- Ru in Fm-3m, neutral H interstitial, 27-atom cell, from the pure elements: DFT (PBE) formation energy E_f 0.17 eV
- anticotunnite disodium sulfide, (001) surface plane, 16.6 Å film: DFT (r2SCAN) E_vac − E_CBM 1.59 eV
- Pb6SSe2Te3 in C2/m, (010) surface plane, 13.2 Å film: DFT (PBEsol) γ_surf 0.37 J m-2
- delta′-niobium mononitride: DFT (PBEsol) density of states within about 0.2 eV of the Fermi energy 0.202 states/eV per atom, Fermi velocity averaged over the Fermi surface 4.742 10⁵ m/s
- ZrAl in P4/mmm: DFT (LDA) c-axis resistivity scaling figure of merit (ρ0λ) 12.65 10⁻¹⁶ Ω m²
- ordered Na0.5Li0.5Ta0.75Nb0.25O3 in R3: DFT (PBEsol) crystal density 6.511 g cm⁻³, average nearest-neighbor distance 1.983 angstrom, unit-cell parameter a 5.340 angstrom, lattice parameter c 27.50 angstrom, average distance from Ta to its 6 nearest neighbors 1.990 angstrom, average distance from Nb to its 6 nearest neighbors 1.988 angstrom
- tantalum(V) oxide in Cmmm, (010) surface plane, 19.3 Å film: HSE06@PBE E_vac − E_CBM 3.97 eV; vs experimental value: Ta2O5 (phase not stated): electron affinity 3.3 eV
- HfSnPtSe6 in P3m1: r2SCAN+rVV10 calculated occupied-unoccupied gap 0.026 eV
- ordered AlAs0.25P0.75 in P-43m: DFT (PBEsol) (remark: doubtful) average ε∞ 8.610, directionally averaged long-wavelength refractive index 2.934
- hcp K in P63/mmc, (0001) surface, 3.9 Å film: DFT (PBE) film thickness (nucleus to nucleus) 0.000 angstrom
- hcp gadolinium metal in P63/mmc, (0001) surface plane, 5.8 Å film: WC (remark: doubtful: it includes the strain energy of another functional's geometry) γ_surf 0.90 J m-2
- ceria (CeO2) in Fm-3m, neutral Cu interstitial, 24-atom cell: DFT (PBEsol) net μ_spin per cell 0.975 μ_B, largest single-site spin moment (m_max) 0.160 μ_B
- ordered W0.5Mo0.5Se2 in P-3m1, W-site Sc, 1 in 6: PBE+D3(BJ) (remark: doubtful) net μ_spin per cell 0.228 μ_B, largest single-site spin moment (m_max) 0.043 μ_B
- barium diazenide in C2/c, (010) surface plane, 4.4 Å film: DFT (r2SCAN) average nearest-neighbor distance 1.719 angstrom, film thickness (nucleus to nucleus) 2.866 angstrom, shortest interatomic distance 1.224 angstrom
- ZrPtSi2 in Pmn21, (100) surface, 6.1 Å film: DFT (PBE) γ_surf 1.19 J m-2
- BaSn5 in P6/mmm: DFT (PBEsol) unit-cell parameter a 5.345 angstrom, lattice parameter c 7.062 angstrom; vs experimental value: a = 5.37, c = 7.097 Å (hexagonal, single crystal, 300 K, single-crystal X-ray diffraction)
- Mg2CdPbF8 in I4/mmm: DFT (LDA) V/N 12.1 Å³/atom
- SrZrNi4P4 in C2/m, neutral Ni on the P site (site 1 of 2), 30-atom cell: DFT (PBEsol) average nearest-neighbor outward relaxation at the defect site 0.072 angstrom, largest host-atom relaxation distance 0.132 angstrom
- NiClBr in R3m, 2D sheet, 1 layer: PET-OMat-S+D3(BJ) (machine-learned potential) energy of cleavage 0.28 J m-2
- ordered Y2Se0.5S0.5Te2 in Imm2, neutral Se on the Te site (5-fold site), 30-atom cell, from the pure elements: DFT (PBEsol) (remark: doubtful: it includes the strain energy of another functional's geometry) formation energy E_f -0.47 eV
- B2 MgAu in Pm-3m: r2SCAN+D4 density of states within about 0.2 eV of the Fermi energy 0.274 states/eV per atom, Fermi velocity averaged over the Fermi surface 14.01 10⁵ m/s
- GeSiCSn in R3m: DFT (PBEsol) (remark: doubtful: it includes the strain energy of another functional's geometry) E_form 0.38 eV atom⁻¹
- SnSSe in C2/m, sheet, 2 layers: r2SCAN+D3(BJ) reciprocal of the direction-averaged inverse hole effective mass 0.591 m0
- GaAlO3 in R-3, neutral Al-on-Ga antisite, 40-atom cell: DFT (PBEsol) average nearest-neighbor outward relaxation at the defect site -0.050 angstrom, largest host-atom relaxation distance 0.063 angstrom